First-principles data

HfI6Na2 in R-3, #148, 2D sheet, number of layers: 2 / HSE06+D3 / calculated smallest direct gap 3.434 eV
KNaRbSb(10-10) slab in P-3m1, #164, t_film = 9.7 Å / HISS / calculated smallest direct gap 0.482 eV
Hf2S9SeSn3 in Cm, #8 / DFT (LDA) / calculated smallest direct gap 0.892 eV
Mg2CdHgSe4 in Cm, (010) surface, 6.4 Å film / DFT-HSE06 / calculated smallest direct gap 2.643 eV
ordered Sr0.8Ca0.2O in I4/m, #87 / DFT-PBEsol / calculated smallest direct gap 3.322 eV
NaAlAsO4F in C2/c / DFT-HSE06 / calculated smallest direct gap 5.909 eV
Al2NP in Cm, #8 / DFT-HSE06 / calculated smallest direct gap 0.894 eV
ClHgTe in P-1, #2, 2D sheet, number of layers: 2 / GW (G0W0 from r2SCAN) / calculated smallest direct gap 2.316 eV
Ca2FP(010) slab in Pmmn, #59, t_film = 8.5 Å / HSE12s / calculated smallest direct gap 0.660 eV
ordered Ga0.4Al0.6N(100) slab in C2/m, #12, t_film = 9.8 Å / DFT-HSE06 / calculated smallest direct gap 3.518 eV; vs experiment: Ga0.4Al0.6N (alloy, P63mc): band gap 5.0 eV (film, 10 K, band-edge photoluminescence peak)
alpha-Na2O4U(100) slab, t_film = 14.2 Å / DFT-HSE06 / calculated smallest direct gap 3.603 eV
RaBe2P2 in I4/mmm / HISS / calculated smallest direct gap 1.376 eV / hole mass (harmonic mean over directions) 0.272 m_e